Calculated properties

optPBE-vdW run on Mg4Pd3Cu (Pmmm) finished: density of states within about 0.4 eV of the Fermi level = 0.352 states/eV per atom
HSE06 run on titanium hafnium carbide (Ti3HfC4) (Cmmm), -3% biaxial (001) strain at constant perpendicular cell length finished: computed band gap = 0.00 eV
PET-OMat-S (machine-learned potential) run on palladium telluride (Pd2Te3) (R-3m) finished: volume = 24.5 Å³ per atom
HSE06 run on CdPb4Se5 (I4/mmm) finished: computed band gap = 0.83 eV
MS2 run on 4H-silicon carbide, [1-100]–[11-20] shear strain: +1.5% finished: hole mass (harmonic mean over directions) = 0.718 m_e [experiment: unstrained SiC (4H, P63mc): hole mass = 1 m_e (density-of-states)]
PET-OMat-S (machine-learned potential) run on intermetallic CrOsCo4Al2 (R-3m) finished: formation energy = -0.17 eV per atom
BEEF-vdW run on intermetallic WZnGa2 (I-4m2) finished: formation energy = 0.10 eV per atom
CAM-B3LYP run on Al5BNP3As2 (Pm), (100) in-plane biaxial strain of +2% finished: computed band gap = 3.65 eV
r2SCAN+rVV10 run on lead metastannate (C2/m) finished: volume = 15.2 Å³ per atom [experiment: PbSnO3 (Fd-3m): volume = 15.39 Å³/atom (diffraction)]
PBEsol run on PdSe2 (Pa-3), +2% uniaxial strain along [010] finished: density = 7.507 g/cm³, mean distance to the nearest neighbour = 2.483 Å, shortest distance from Pd to its first shell of neighbours = 2.557 Å, longest distance from Pd to its first shell of neighbours = 2.612 Å, mean transverse strain = -0.788 % [experiment: unstrained PdSe2 (distorted pyrite-type orthorhombic, Pbca): density = 6.77 g/cm³]
evGW0@r2SCAN run on BaAl2TiO6 (P4/mmm) finished: computed band gap = 1.53 eV
r²SCAN run on intermetallic NiCuAl (Imma), at 3 GPa finished: longest distance from Ni to its first shell of neighbours = 2.400 Å, change in volume = -1.726 %